Computed values

compound	space group	functional	result	expt.
B2 IrAl	Pm-3m	optB86b-vdW	cell length a 3.003 Å	a = 2.983 Å (powder)
D8m Mo$_5$Si$_3$	-	OFR2	cell length a 9.616 Å; lattice constant c 4.876 Å	a = 9.62, c = 4.9 Å (pure, not carbon-stabilised)